Calculated properties

## N-diniobium pentoxide (C2/m), under biaxial strain of +1% in the (001) plane
EV93 results
calculated band gap: 2.1 eV
expt.: unstrained Nb2O5 (phase not stated): band gap 3.49 eV

## Rb2MnI6 (Fm-3m)
HSE06 results
magnetic moment: 0.3 μB/atom

## rhombohedral SrSb₂O₄ (R-3m)
HSE06+D3 results
calculated smallest direct gap: 3.499 eV

## Ir5Ni2 (I4/mmm), at 2 GPa
PET-OMat-S (machine-learned potential) results
volume: 13 Å³/atom

## TiFe2Si (Fm-3m)
HSE06 results
calculated smallest direct gap: 2.108 eV
expt.: TiFe2Si (full Heusler L2_1, Fm-3m): band gap 0.4 eV (film, 300 K, optical absorption)

## NbCo3Si5 (I-4m2)
PBEsol results
elastic constant C33: 287.6 GPa
elastic constant C44: 86.75 GPa
Poisson's ratio (Hill average): 0.307
longitudinal speed of sound in a polycrystal: 7.347 km/s
transverse speed of sound in a polycrystal: 3.878 km/s
elastic Debye temperature: 544.7 K

## rhombohedral NaBrF₂ (R-3m), at p = 15 GPa
HSE06 results
remark: doubtful
hole mass (harmonic mean over directions): 0.777 m_e

## hexagonal ZrAl₂ (zirconium dialuminide) (P6₂22)
MS-B86bl results
volume: 19 Å³/atom